{"compound": "BaAs2P", "space_group": "C2/m", "system": "(001) surface, 9.0 Å film", "method": "HSEsol", "computed min. direct gap [eV]": 0.470}
{"compound": "BaAgSF", "space_group": "P4/nmm", "system": "(100) surface, 4.2 Å film", "method": "BEEF-vdW", "computed min. direct gap [eV]": 1.275}
{"compound": "monoclinic ordered W0.5Mo0.5S2", "space_group": "Cm, #8", "method": "HSE06+D3", "computed min. direct gap [eV]": 2.223, "measured": "W0.5Mo0.5S2 (alloy, P63/mmc): smallest direct gap 1.92 eV (80 K, reflectance)"}
{"compound": "orthorhombic Ag2GeS2Se (100) surface", "space_group": "Cmc2_1, #36", "system": "17.7 Å thick film", "method": "HSE06", "computed min. direct gap [eV]": 1.804}
{"compound": "monoclinic ScBi2S4Cl (010) surface", "space_group": "C2/m, #12", "system": "3.9 Å thick film", "method": "r²SCAN+D3(BJ)-ATM", "computed min. direct gap [eV]": 2.743}
{"compound": "cubic Mg2C (111) surface", "space_group": "Fm-3m, #225", "system": "18.8 Å thick film", "method": "LDA", "computed min. direct gap [eV]": 1.177}
{"compound": "trigonal RbLiPdF6 (11-20) surface", "space_group": "P312, #149", "system": "10.5 Å thick film", "method": "HSE06", "computed min. direct gap [eV]": 0.902}
{"compound": "tetragonal Sr2ZnO2I2", "space_group": "I4/mmm, #139", "system": "two-dimensional structure, 1 ML", "method": "EV93", "computed min. direct gap [eV]": 3.259}
{"compound": "Mg2Cd3Te5", "space_group": "C2", "system": "(100) surface, 15.3 Å film", "method": "PBEsol", "computed min. direct gap [eV]": 1.110, "measured": "Cd0.6Mg0.4Te (alloy, F-43m): band gap 2.35 eV (film, 5 K)"}
{"compound": "monoclinic K2Se5", "space_group": "C2/m, #12", "method": "r2SCAN", "computed min. direct gap [eV]": 1.330}
{"compound": "trigonal Li6NCl3 (11-20) surface", "space_group": "P-3m1, #164", "system": "3.6 Å thick film", "method": "HSE12", "computed min. direct gap [eV]": 2.544}
{"compound": "monoclinic Ge2Bi2Se5", "space_group": "Cm, #8", "method": "optB86b-vdW", "computed min. direct gap [eV]": 0.477}
{"compound": "monoclinic MgSe2", "space_group": "C2/m, #12", "method": "r2SCAN", "remark": "doubtful: it relaxed to a cell whose proportions differ from the given one's by over 8%", "computed min. direct gap [eV]": 0.381}
{"compound": "rhombohedral Sn2PtS6", "space_group": "R-3, #148", "method": "r²SCAN+rVV10", "computed min. direct gap [eV]": 2.100}
{"compound": "orthorhombic ordered Cd0.8Zn0.2S0.8Te0.2", "space_group": "Imm2, #44", "method": "HSE03", "computed min. direct gap [eV]": 1.224}
{"compound": "monoclinic YBiO4 (010) surface", "space_group": "C2/c, #15", "system": "5.5 Å thick film", "method": "HSE06", "computed min. direct gap [eV]": 3.112}